First-principles data

Q: What does r2SCAN+rVV10 give for Na4CdSb2 (R-3m)?
A: The net magnetic moment μ is 0.00 μB/atom.

Task: estimate the DFT-r2SCAN result for Zr6N (R-3).
Answer: current spin polarization P (majority minus minority) 0.0 %

Q: What does DFT-r2SCAN give for CsWF7 (Pa-3)?
A: The mean atomic volume is 16.7 Å3/atom.

Task: estimate the DFT-r2SCAN result for Li2AlSn (P4/mmm).
Answer: net magnetic moment μ 0.00 μB/atom

As measured, BaZnPb (P63/mmc) has a volume of 32.34 Å³/atom (diffraction).
Q: What does DFT-r2SCAN give for BaZnPb (P63/mmc)?
A: The mean atomic volume is 33.0 Å3/atom.

Task: estimate the DFT-r2SCAN result for KNa2B3O6 (P21/c).
Answer: mean atomic volume 11.8 Å3/atom

Task: estimate the DFT-HSE06 result for ordered Mg0.5Zn0.5Te (F-43m).
Answer: calculated bandgap energy 2.28 eV

Task: estimate the HSE06+D3 result for NH4IBr2 (P-42m).
Answer: net magnetic moment μ 0.00 μB/atom

Q: What does r2SCAN+rVV10 give for Sr4As2O (I4/mmm) (spin polarization neglected)?
A: The heat of formation is -1.88 eV per atom.

Task: estimate the DFT-r2SCAN result for Pt4Zn3Ge3Si2 (P-43m).
Answer: mean atomic volume 17.0 Å3/atom

Task: estimate the DFT-HSE06 result for double perovskite Ca3WO6.
Answer: calculated direct band gap 4.98 eV and mass per unit volume 5.17 g cm⁻³

Q: What does DFT-r2SCAN give for Mg2WRe2O12 (C2/c)?
A: The mass per unit volume is 4.39 g cm⁻³, the energy above the convex hull of competing phases is 30 meV atom⁻¹ and the E_coh per atom is 5.80 eV per atom.

Task: estimate the DFT-r2SCAN result for Ba(N3)2 (C2/m) (remark: without LO-TO splitting).
Answer: top zone-centre optical mode 2164 cm^-1

Q: What does r2SCAN+rVV10 give for SiS2 (P42/nmc)?
A: The net magnetic moment μ is 0.00 μB/atom.

Q: What does r2SCAN+rVV10 give for Li4Ba3Bi4 (Immm)?
A: The heat of formation is -0.95 eV per atom.

Task: estimate the DFT-HSE06 result for Cs2SbCl6 (I41/amd).
Answer: calculated bandgap energy 0.94 eV

Q: What does r2SCAN+rVV10, for the best-conducting or the mean polarisation give for Th2O2Te3 (P4mm)?
A: The lowest plasmon energy ħω_p (highest-conductivity or averaged polarization) is 15.09 eV.

Task: estimate the r2SCAN+rVV10 result for LaPaN2Se (Cm).
Answer: mass per unit volume 8.16 g cm⁻³, energy above the convex hull of competing phases 36 meV atom⁻¹ and E_coh per atom 6.75 eV per atom

Q: What does DFT-r2SCAN give for Ba2FeNbO6 (P4/mmm)?
A: The electron DOS mass is 1.37 m_0, the effective electron mass mn* in the direction of lowest mass is 0.32 m_0, the energy of the next band above the CBM at the same k-point, relative to the CBM is 1.02 eV, the hole DOS mass is 2.85 m_0, the effective hole mass mh* along the direction of smallest mass is 0.47 m_0 and the energy separation to the next band at the valence band maximum is 1.00 eV.

Q: What does r2SCAN+rVV10 give for NaCuS (Cmcm)?
A: The calculated bandgap energy is 1.07 eV.

Q: What does r2SCAN+rVV10 give for Ba2SrIn2O6 (I4/mmm)?
A: The heat of formation is -2.51 eV per atom.

When Mg2B2O5 (P-1) is measured, the density is 2.92 g/cm³ (triclinic).
Q: What does r2SCAN+rVV10 give for Mg2B2O5 (P-1)?
A: The mass per unit volume is 2.95 g cm⁻³, the energy above the convex hull of competing phases is -16 meV atom⁻¹ and the E_coh per atom is 6.28 eV per atom.

Task: estimate the DFT-r2SCAN result for MgAuIn (Pnma).
Answer: solar absorptance of a flat surface 28 %, plasmonic quality factor −ε1/ε2 at 633 nm 0.29, spectral reflectance at 633 nm 63 %, luminous transmittance in daylight (10 nm film) 16 % and difference in %R between polarizations (λ = 633 nm) 3 points

Task: estimate the DFT-HSE06 result for NaTlPtSe2 (Cmc21).
Answer: net magnetic moment μ 0.00 μB/atom